{"compound": "Cu2HgGeTeSe3", "space_group": "Cm, #8", "method": "r²SCAN", "V/N [Å³ per atom]": 24.5}
{"compound": "Cs4HfSe4", "space_group": "I-42m, #121", "method": "r2SCAN+rVV10", "V/N [Å³ per atom]": 41.7}
{"compound": "sulvanite-type copper tantalum sulfide", "space_group": "P-43m, #215", "method": "HSEsol", "V/N [Å³ per atom]": 20.6}
{"compound": "Sr2ZnUO6", "space_group": "P21/c, #14", "method": "r²SCAN", "V/N [Å³ per atom]": 13.8}
{"compound": "Ba7VW8O32", "space_group": "P1, #1", "method": "r²SCAN", "V/N [Å³ per atom]": 16.3}
{"compound": "calcium molybdate (CaMoO4)", "space_group": "C2/m, #12", "method": "HSE", "V/N [Å³ per atom]": 16.9, "lab value": "CaMoO4 (I41/a): volume = 12.98 Å³/atom (diffraction)"}
{"compound": "AlB2-type tantalum diboride", "system": "nonmagnetic calculation", "method": "r²SCAN", "V/N [Å³ per atom]": 9.1, "lab value": "TaB2 (P6/mmm): volume = 8.93 Å³/atom (diffraction)"}
{"compound": "OsRh36Sn23", "space_group": "R3, #146", "method": "r²SCAN", "V/N [Å³ per atom]": 17.7}
{"compound": "Y3Mg2Cu3", "space_group": "P63/mcm, #193", "method": "r²SCAN", "V/N [Å³ per atom]": 21.3}
{"compound": "FeGa8(BF3)(BF4)7", "space_group": "P1, #1", "method": "r²SCAN", "V/N [Å³ per atom]": 15.3}
{"compound": "RbAg3Cd2", "space_group": "P6/mmm, #191", "method": "r²SCAN", "V/N [Å³ per atom]": 24.3}
{"compound": "stannite Cu2ZnSiTe4", "method": "HSEsol", "V/N [Å³ per atom]": 25.9}